DFT results

cubic ScCoPdZn intermetallic (No. 216), neutral scandium antisite on the zinc site, 32-atom cell, from the pure elements
functional: r2SCAN
defect formation energy: 0.01 eV

monoclinic FeTaTe₃ (iron tantalum telluride) (No. 11), nanosheet, 1 layer
functional: rev-vdW-DF2
work function: 4.92 eV

rock salt tin selenide, beryllium incorporated on the tin sublattice, 1 in 27
functional: r2SCAN
remark: doubtful: the cells may differ in a second way, such as a distortion that only some of them made, so their differences needn't come from the stated change
lattice constant a: 6.046 Å
change in volume per atom: 2.045 %

Cu3Au-type InNi₃, vanadium incorporated on the indium sublattice, 1 in 8
functional: r2SCAN
density of states within about 0.4 eV of the Fermi level: 0.717 states/eV per atom
spin polarisation near the Fermi level: -45.37 %
net spin moment of the cell: 5.437 μB
largest spin moment on one atom: 0.539 μB

Ti2AlC (R3m), neutral Al vacancy, 64-atom cell, from the pure elements
functional: optB88-vdW
remark: doubtful: it includes the strain energy of another functional's geometry
defect formation energy: 2.67 eV

Cd2SnGeAs4 (C2)
functional: r2SCAN
density: 5.534 g/cm³
mean distance to the nearest neighbour: 2.522 Å
mean distance from Sn to its 4 nearest neighbours: 2.623 Å
mean distance from Ge to its 4 nearest neighbours: 2.449 Å

chalcopyrite zinc silicon arsenide, magnesium incorporated on the zinc sublattice, 1 in 10
functional: HSE06
lattice constant a: 5.655 Å
lattice constant c: 10.93 Å
mean distance from the doped site to its 4 nearest neighbours: 2.565 Å
change in volume per atom: 0.817 %

tetragonal VMoRu intermetallic (No. 129), (110) surface, 8.5 Å film
functional: r²SCAN+SOC
work function: 4.64 eV

monoclinic Zn₃Mg₂S₄Se (No. 8), (010) surface, 5.9 Å film
functional: HSE06
electron affinity: 2.98 eV

lithium niobate-type zinc metagermanate, nickel incorporated on the zinc sublattice, 1 in 8
functional: r2SCAN
net spin moment of the cell: 2 μB
largest spin moment on one atom: 1.668 μB

orthorhombic InGa₂Al₄P₇ (indium gallium aluminum phosphide) (No. 44), neutral indium antisite on the phosphorus site (site 7 of 7), 28-atom cell
functional: r2SCAN
mean outward shift of the defect site's first shell of neighbours: 0.188 Å
largest shift of a host atom: 0.234 Å

triclinic La₆CN₂ (No. 2)
functional: LDA
calculated band gap: 0.00 eV

Zn6S3Se2Te (P3m1), Li substituting for Zn (site 4 of 6), 1 in 18
functional: PBEsol
remark: doubtful
net spin moment of the cell: 0.254 μB
largest spin moment on one atom: 0.059 μB

monoclinic Rb₂KTlBr₄ (rubidium potassium thallium bromide) (No. 10), tellurium incorporated on the bromine sublattice (next to 2 K, 3 Rb and 1 Tl), 1 in 16
functional: HSE06
substitution energy: 2.88 eV

monoclinic zirconium triselenide (No. 11), chromium incorporated on the selenium sublattice (site 1 of 3), 1 in 24
functional: r²SCAN+rVV10
lattice constant a: 5.298 Å
lattice constant b: 3.756 Å
lattice constant c: 9.494 Å
mean distance from the doped site to its nearest neighbour: 2.547 Å
change in volume per atom: -2.072 %

monoclinic BaIn₂O₄ (barium indium oxide) (No. 11), gallium incorporated on the indium sublattice (site 1 of 2), 1 in 8
functional: RS-DDH+SOC
calculated widest gap near the Fermi level: 4.448 eV
calculated gap between filled and empty levels: 4.448 eV
expt.: undoped BaIn2O4 (monoclinic, P21/c): band gap = 2.8 eV (powder, diffuse reflectance)

orthorhombic Mg₅AuZn₂ intermetallic (No. 69), neutral magnesium antisite on the zinc site, 32-atom cell, from the pure elements
functional: HSE06
remark: doubtful: it includes the strain energy of another functional's geometry
defect formation energy: 0.86 eV

trigonal YGaI (yttrium gallium iodide) (No. 164), nanosheet, 2 layers
functional: r²SCAN+D3(BJ)
mean distance to the nearest neighbour: 2.848 Å
height between the outermost atoms: 19.50 Å
mean spacing of the layers: 11.47 Å

rhombohedral Zn₂Cd₅Se₃Te₄ (No. 160), iodine incorporated on the selenium sublattice (site 2 of 3), 1 in 9
functional: HSE06
remark: doubtful
calculated widest gap near the Fermi level: 0.824 eV

monoclinic AlGa₅NP₅ (No. 6), neutral phosphorus antisite on the gallium site (site 4 of 5), 24-atom cell, from the pure elements
functional: PBEsol+D3(BJ)
remark: doubtful: it includes the strain energy of another functional's geometry
defect formation energy: 2.34 eV

orthorhombic CuTaNbSb₃ (copper tantalum niobium antimonide) (No. 24)
functional: WC
density of states within about 0.4 eV of the Fermi level: 0.561 states/eV per atom

TiAl3 (R-3m), neutral Al vacancy (next to 9 Al and 3 Ti), 36-atom cell, Ti-rich
functional: PBEsol
defect formation energy: 1.73 eV

triclinic Ru₄SeCl₉Br₂ (No. 1), middle pair
functional: HSE06+D3(BJ)
density of states within about 0.4 eV of the Fermi level: 0.227 states/eV per atom

tetragonal MoPt₃Cu₂ intermetallic (No. 123), (101) surface, 10.7 Å film
functional: optB88-vdW
work function: 5.13 eV